- AuCoIn2 [Cmmm, #65]: PBEsol (remark: doubtful) largest single-site spin moment (m_max) 1.068 μB
- Ge5N8Zr [R-3m, #166]: r2SCAN mass density 6.297 g cm⁻³, average nearest-neighbor distance 1.946 Å, length of lattice vector a 5.954 Å, cell parameter along the c axis 14.60 Å, average of the 6 shortest interatomic distances from the Zr site 2.136 Å
- Cd3Pd [Pm-3m, #221]: PBEsol density of states within about 0.2 eV of the Fermi energy 0.305 states/eV per atom, mean magnitude of the group velocity on the Fermi surface 12.19 10⁵ m/s, Hill-averaged shear modulus G_H 29.57 GPa, Hill-averaged Young's modulus 80.97 GPa, elastic stiffness c11 122.4 GPa, elastic stiffness c12 93.49 GPa
- CdS2SeZn2 [I-4m2, #119]: PBEsol volume per atom 22.0 Å3/atom
- Al2CoNi2 [Imm2, #44]: PBEsol volume per atom 11.6 Å3/atom
- ordered W0.5Mo0.5O3, 2D form, +2% biaxial strain in its plane: LDA calculated bandgap energy 0.00 eV
- alpha-cristobalite aluminium phosphate: PBE ΔE (vs. P3121 phase) -5.99 meV per atom
- platinum(IV) sulfide [P-3m1, #164]: PET-MAD-S 1.6+D3(BJ) (machine-learned potential) (remark: doubtful: it relaxed to a cell whose proportions differ from the given one's by over 8%) lowest q = 0 optical phonon frequency ν_opt (minus sign if imaginary) 304.9 1/cm
- FeMnNi [Cm, #8]: PBE length of lattice vector a 4.331 Å, lattice constant b 2.501 Å, cell parameter along the c axis 6.097 Å, mass density 8.522 g cm⁻³, average nearest-neighbor distance 2.450 Å, conventional unit-cell parameter β 90.81 deg
- Ca2NbO6Sn [I4/m, #87]: PBEsol density of states within about 0.2 eV of the Fermi energy 0.314 states/eV per atom
- Co2Mo [Fd-3m, #227], on the lattice of NbCo2: PBEsol B_0 217 GPa
- ordered In0.5Ga0.5Se, 2D form, +3% biaxial strain in its plane: PBE+D3(BJ) ionization potential (IP) 5.51 eV
- ZnIn2Te4 [I-4]: LDA volume per atom 31.7 Å3/atom
- SeTeW [P3m1, #156], at 2 GPa: PBE+D3(BJ) mass density 10.15 g cm⁻³, average nearest-neighbor distance 2.604 Å, average of the 6 shortest interatomic distances from the W site 2.638 Å
- AuCoNbY [Amm2, #38], at 6 GPa: PBEsol volume per atom 17.4 Å3/atom
- Al2AuBi2 [C2/c, #15], +0.5% uniaxial strain along [001]: PBEsol length of lattice vector a 11.69 Å, lattice constant b 6.234 Å, cell parameter along the c axis 6.461 Å, mass density 9.471 g cm⁻³, average nearest-neighbor distance 2.694 Å, min. Al–1NN distance 2.558 Å
- high quartz (silicon dioxide): CHGNet 0.3.0 (machine-learned potential) volume per atom 14.1 Å3/atom; vs lab value: volume = 13.23 Å³/atom (diffraction)
- CoNiSi4 [P4/mmm, #123], -3.6% biaxial strain in the (001) plane: PBE density of states within about 0.2 eV of the Fermi energy 0.172 states/eV per atom, E_strain 23.86 meV per atom, mean in-plane stress σ_∥ (positive = tensile) -8.235 GPa
- Hg8S7Se [P3m1]: Stillinger-Weber (force field) lowest q = 0 optical phonon frequency ν_opt (minus sign if imaginary) 19.65 1/cm
- 1T-HfSe2 [P-3m1]: PBEsol calculated bandgap energy 0.16 eV; vs lab value: band gap = 1.0 eV (295 K, scanning tunnelling spectroscopy)
- CaCdLi4Si2 [R-3m, #166]: PBEsol lowest q = 0 optical phonon frequency ν_opt (minus sign if imaginary) 29.16 1/cm
- AuC4Co [R-3m, #166], on the lattice of CoNiC4: PBEsol density of states within about 0.2 eV of the Fermi energy 0.249 states/eV per atom
- ordered Ni2Ge0.5Si0.5 [P-6m2, #187], on the lattice of Pt4GeSi: r2SCAN density of states within about 0.2 eV of the Fermi energy 0.712 states/eV per atom
- Na2NiO4Si [Pc, #7]: PBE+U volume per atom 13.0 Å3/atom